formula	symmetry	system	experiment	method	remark	result
In2B2N2SbAs	R3m	2 + 2 superlattice	-	r2SCAN	-	V/N 16.1 Å³/atom
trigonal NbMoN2	P-3m1	-	-	MACE-MPA-0 (machine-learned potential)	-	enthalpy of formation -0.67 eV/atom
monoclinic KNaH2O2	Pm	-	-	MACE-MPA-0 (machine-learned potential)	-	enthalpy of formation -1.42 eV/atom
triclinic NiRuGeSi	P1	2/2 SL	-	PBE	-	mean separation ⟨d⟩ between nickel and its 13 closest neighbors 2.686 Å
orthorhombic PbTiN2	Ima2	-	-	r2SCAN	-	enthalpy of formation -0.77 eV/atom
orthorhombic ScTaO4	Cmmm	-	-	SevenNet-0 (machine-learned potential)	-	V/N 12.2 Å³/atom
PbBr2	-	sheet, two layers, parallel, Br over Br	-	r2SCAN	-	VBM depth below vacuum 7.26 eV
wurtzite HgSe	P63mc	-	HgSe (zincblende, F-43m): density 8.24 g/cm³	r2SCAN	-	unit-cell edge length a 4.378 Å; c 7.163 Å; theoretical density 7.808 g/cc; mean nearest-neighbour (NN) spacing 2.680 Å; mean separation ⟨d⟩ between selenium and its 4 closest neighbors 2.683 Å
trigonal PtNiCu	P3m1	-	-	PBE	doubtful: it includes the strain energy of another functional's geometry	enthalpy of formation 0.00 eV/atom
AgCuNiSn	Pm	2 + 2 superlattice	-	MACE-MPA-0 (machine-learned potential)	-	bulk modulus 99 GPa
HfSTe	-	two-dimensional structure, double layer, interlayer rotation 180°, Te–Te eclipsed across the interface	-	PBE+D3(BJ)	-	unit-cell edge length a 3.745 Å; mean nearest-neighbour (NN) spacing 2.649 Å; geometric thickness (center to center of the outermost atoms) 9.554 Å; center-to-center interlayer distance 6.327 Å
tetragonal ZnSnO2	P4mm	3/3 SL	-	LDA	-	V/N 14.6 Å³/atom
hexagonal Zr2CN	P-6m2	-	-	PBEsol	-	unit-cell edge length a 3.214 Å; c 10.98 Å; theoretical density 7.051 g/cc; mean nearest-neighbour (NN) spacing 2.283 Å; mean separation ⟨d⟩ between zirconium and its 6 closest neighbors 2.308 Å
anatase HfO2	-	-	HfO2 (P21/c): band gap 5.9 eV	HSEsol	-	theoretical Eg 6.00 eV
WS2	-	two-dimensional structure, bilayer, 180° twist, S above a hollow site	-	PBE+D3(BJ)	-	unit-cell edge length a 3.158 Å; mean nearest-neighbour (NN) spacing 2.409 Å; geometric thickness (center to center of the outermost atoms) 9.297 Å; center-to-center interlayer distance 6.145 Å
orthorhombic In2Al2SbAs2P	Pmm2	2/2 SL	-	LDA	doubtful: the gap is so narrow that the bands may be crossed or inverted	theoretical Eg 0.09 eV
ScBiSe2Te	-	sheet, two layers, turned 180°, Te over a deeper Se	-	LDA	-	bilayer binding energy 0.273 J/m^2
InGaS2	-	sheet, two layers, turned 180°, S over S	-	HSE06	doubtful	VBM depth below vacuum 6.95 eV
trigonal CoCuAl	P3m1	-	-	SevenNet-0 (machine-learned potential)	-	V/N 12.3 Å³/atom
GaS	-	two-dimensional structure, bilayer, 180° twist, S above a hollow site	-	r2SCAN+D3(BJ)	-	theoretical Eg 2.45 eV
NbSSe	-	sheet	-	LDA	-	enthalpy of formation -0.98 eV/atom
monoclinic Hf4CN3	C2/m	-	-	PET-OMat-S (machine-learned potential)	-	G_VRH 151.0 GPa; aggregate Young's modulus Y (VRH) 377.0 GPa; highest Gamma-point phonon wavenumber of the calculated cell 616.4 cm⁻¹; ν_VRH 0.248; longitudinal sound velocity vl (polycrystalline) 5.801 km s⁻¹; speed of sound (shear waves, polycrystal) 3.357 km s⁻¹
trigonal InBN2	P3m1	-	-	HSE06@PBE	-	theoretical Eg 1.83 eV
CrPCl	-	sheet, two layers, turned 180°, P over Cl	-	LDA	doubtful	E_vac − EF 6.32 eV